DFT results

- TlYbF3 (Pm-3m): r2SCAN (remark: 4f levels left out) reciprocal of the direction-averaged inverse hole effective mass 1.149 m_e, optical transition energy (median) 8.445 eV
- ordered Y2Se0.5Te2.5 (C2/m): MACE-MPA-0 (machine-learned potential) volume per atom 34.5 Å³/atom
- CO2 (P42/mnm), at 2 GPa: rev-vdW-DF2 wavenumber of the lowest-lying optical phonon at the Brillouin zone centre (negative if imaginary) 126.2 cm^-1
- Ta2SiC (P63/mmc): PBEsol enthalpy of formation -0.61 eV atom⁻¹
- chalcopyrite CdSiP2, -0.8% uniaxial strain along [110]: vdW-DF-cx reciprocal of the direction-averaged inverse hole effective mass 0.275 m_e [measured: unstrained CdSiP2 (chalcopyrite, I-42d): hole mass = 0.7 m_e]
- TaVCo2 (P21/m): MACE-MPA-0 (machine-learned potential) volume per atom 13.1 Å³/atom
- Ti4NiAl5 (P4/mmm): r²SCAN+rVV10 enthalpy of formation -0.50 eV atom⁻¹
- CoCu3Pt4 (P4/mmm), on the lattice of CoCu3Al4: PBEsol+DMFT calculated Eg 0.00 eV
- BaAl2Zr2O8 (P-3): SevenNet-l3i5 (machine-learned potential) volume per atom 18.4 Å³/atom
- Y3PS2 (C2/c): vdW-DF2 (remark: doubtful: it includes the strain energy of another functional's geometry) enthalpy of formation -2.02 eV atom⁻¹
- ordered As2Te1.5S1.5 (Cm), -1.2% biaxial strain in the (001) plane: rev-vdW-DF2 (remark: doubtful) reciprocal of the direction-averaged inverse hole effective mass 0.804 m_e
- Mn2FeMoO6 (R3): PBEsol (remark: doubtful) electronic density of states near the Fermi level (within about 0.2 eV) 0.583 states/eV per atom, spin polarization near EF -59.10 %
- TiFe2Cd (P4/mmm): PBEsol (remark: doubtful) electronic density of states near the Fermi level (within about 0.2 eV) 0.820 states/eV per atom, average vF 1.962 10⁵ m/s, spin polarization near EF -56.51 %, modulus of rigidity (Hill average) 64.92 GPa, isotropic Young's modulus in the Voigt–Reuss–Hill (VRH) scheme 167.2 GPa, elastic modulus C11 178.9 GPa
- TiMn2Se6 (P-3m1), at 2 GPa: rev-vdW-DF2 volume per atom 19.4 Å³/atom
- Ba2SnTiO6 (P4/mmm), started as Pmm2: WC ΔE relative to P4/mmm 0.00 meV atom⁻¹
- MgHg5S2Te4 (P3m1), +2.4% biaxial strain in the (0001) plane, other dimensions held: PBEsol+D3 ΔE vs. the undeformed cell 13.83 meV atom⁻¹, mean in-plane normal stress in the tension-positive convention 2.976 GPa
- Sc4SnSe3 (Cmmm): r2SCAN enthalpy of formation -1.54 eV atom⁻¹
- ordered VNbS2.5Se1.5 (Pm): rev-vdW-DF2 volume per atom 19.1 Å³/atom
- SnZn4Te5 (R-3m): r2SCAN volume per atom 25.0 Å³/atom
- Hf4Ru3Zn (P4/mmm), on the lattice of Hf4Fe3Zn: mBEEF electronic density of states near the Fermi level (within about 0.2 eV) 0.222 states/eV per atom
- Mg2Zr2Sc (I4/mmm): r2SCAN bulk modulus 64 GPa
- ordered WSe0.25Te1.75 (Pm), +2.4% uniaxial strain along [100]: LDA electron band mass 0.50 m_e
- C12H12N2Te2 (P-1), +1.2% uniaxial strain along [001]: rVV10 volume per atom 11.3 Å³/atom [measured: unstrained C12H12N2Te2 (P-1): volume = 11.63 Å³/atom (93 K, diffraction)]
- CaNb2S6 (C2/m), -3% uniaxial strain along [100], other dimensions held: LDA calculated lowest direct band-gap energy E_dir 0.948 eV